Calculations on In5PAs2Sb2 (R3m) with PET-MAD-S 1.6 (machine-learned potential) yield a formation energy from the elements of -0.29 eV atom⁻¹.

With DFT (LDA), we obtain for ordered CdS0.5Se0.5 (P3m1) a formation energy from the elements of -0.60 eV atom⁻¹.

Calculations on V2WHf2C5 (R-3m) with DFT-PBEsol yield a formation energy from the elements of -0.58 eV atom⁻¹.

Calculations on MoReS4 (P-6m2) with PBE+D3(BJ) yield a formation energy from the elements of -0.69 eV atom⁻¹.

With DFT-PBEsol, we obtain for orthorhombic potassium niobate (relaxed from Pm) a formation energy from the elements of -2.61 eV atom⁻¹. Experimentally, it has a formation enthalpy of -1336 kJ/mol (orthorhombic perovskite, powder, 298 K, oxide melt solution calorimetry with thermochemical cycle).

With DFT-PBEsol, we obtain for LiAuSe (P63/mmc) a formation energy from the elements of -0.48 eV atom⁻¹.

With SevenNet-l3i5 (machine-learned potential), we obtain for InAlO3 (R3) a formation energy from the elements of -2.16 eV atom⁻¹.

With DFT-PBEsol, we obtain for Hg4Cr2As3I3 (Pm) (FM) a formation energy from the elements of 0.03 eV atom⁻¹.

Calculations on SrFeCo4O7 (Cmc21) with PBE+U yield a formation energy from the elements of -1.64 eV atom⁻¹.

With MACE-MPA-0 (machine-learned potential), we obtain for W2MoSi6 (C222) a formation energy from the elements of -0.35 eV atom⁻¹.

Calculations on Pb7SSe3Te3 (Cm) with DFT-r2SCAN yield a formation energy from the elements of -0.58 eV atom⁻¹.

With DFT-PBEsol, we obtain for Zn5Ga3 (R-3m) a formation energy from the elements of 0.03 eV atom⁻¹.

Calculations on Cd4AgGaO6 (P2/m) with DFT-PBE yield a formation energy from the elements of -1.14 eV atom⁻¹.

Calculations on In2GaPSb2 (I-4m2) with DFT-r2SCAN yield a formation energy from the elements of -0.25 eV atom⁻¹.

Calculations on CdZnSi2O6 (C2/c) with DFT-PBEsol yield a formation energy from the elements of -2.24 eV atom⁻¹.

With PET-OMat-S (machine-learned potential), we obtain for ordered Ba0.5Sr0.5Si2 (P-3m1) a formation energy from the elements of -0.34 eV atom⁻¹.